Simulation summary

When the Zr-Pt-Sn compound ZrPt$_4$Sn (F-43m) is calculated with DFT-HSE06, the ΔE$_f$ is -0.7 eV/atom.
When In2Al2NP3 (Amm2) (-4.5% biaxial strain in the (001) plane) is calculated with HISS, the strain energy is 37.36 meV per atom and the average in-plane stress (σ$_{xx}$ + σ$_{yy}$)/2 (tensile > 0) is -6.958 GPa.
When GeTe$_2$Zn (P3m1) is calculated with vdW-DF3-opt1, the atomic volume is 28 Å3/atom.
We ran DFT (LDA) on InGa5PSb5 (P3m1) (on the lattice of InGa5PAs5) and found that its electronic density of states near the Fermi level (within about 0.4 eV) is 0.100 states/eV per atom.
We ran GW (G0W0@r2SCAN) on Sc$_3$Al$_2$N$_5$ (scandium aluminum nitride) (C2/m) and found that its calculated energy band gap is 1.8 eV.
We ran GFN1-xTB (tight binding) on CGe$_8$Si (Imm2) (remark: without LO-TO splitting) and found that its ω$_{max}$(Γ) is 398 cm^-1.
We ran DFT-PBEsol on rock-salt AlN (-1% biaxial strain parallel to (110)) (remark: without LO-TO splitting) and found that its ω$_{max}$(Γ) is 506 cm^-1. In the lab, AlN (F-43m) shows a highest zone-centre phonon of 646 cm⁻¹ (film, infrared spectroscopic ellipsometry).
We ran r2SCAN+rVV10 on Ba$_2$Br$_2$FH (P-4m2) and found that its ΔE$_f$ is -2.7 eV/atom.
When Ca2FeCo3Si2P2 (C2) (+2.4% biaxial strain in the (001) plane) is calculated with DFT-r2SCAN, the lowest ω$_{opt}$(Γ) (< 0 if imaginary) is 162.7 cm^-1.
We ran PBEsol on HSE06 bands + spin-orbit coupling on tetragonal GeO$_2$ (+1.5% shear, axes [001] and [100]) and found that its 300 K electron mobility averaged over x, y and z is 433.0 cm²/Vs.
We ran DFT-r2SCAN on HfTaCd (P4/nmm) (on the lattice of HfTaAg) and found that its 300 K lattice-scattering resistivity in the basal plane is 29.66 micro-ohm cm, its 300 K lattice-scattering resistivity along c is 78.11 micro-ohm cm, its e-ph coupling constant is 0.572 and its average distance an electron travels between collisions at room temperature is 4.428 nm.
When Cs$_2$RbIrO$_6$ (cesium rubidium iridium oxide) (Fm-3m) is calculated with DFT-PBEsol, the ΔE$_f$ is -1.1 eV/atom.
We ran AM05 on RuCuBi$_2$O$_6$ (ruthenium copper bismuth oxide) (R3) (remark: not the ground state; doubtful: this method may have relaxed the cell to another structure than the given one) and found that its atomic volume is 13 Å3/atom.
When SrCaSc4O8 (F-43m) (+0.75% biaxial strain in the (110) plane) is calculated with DFT-r2SCAN, the strain energy is 1.095 meV per atom and the average in-plane stress (σ$_{xx}$ + σ$_{yy}$)/2 (tensile > 0) is 1.704 GPa.
When Sc$_2$HfRu$_3$Si$_3$ (scandium hafnium ruthenium silicide) (Amm2) is calculated with DFT-r2SCAN, the mass density is 7.851 g/cm³, the avg. NN distance r$_{NN}$ is 2.550 Å, the unit-cell edge length a is 3.454 Å, the unit-cell parameter b is 11.77 Å, the lattice parameter c is 6.823 Å and the mean Hf-site bond distance (CN = 11) is 2.840 Å.
We ran DFT-PBEsol on Sn6Si3Ge (R3m) (-1% uniaxial strain along [11-20]) and found that its atomic volume is 29 Å3/atom.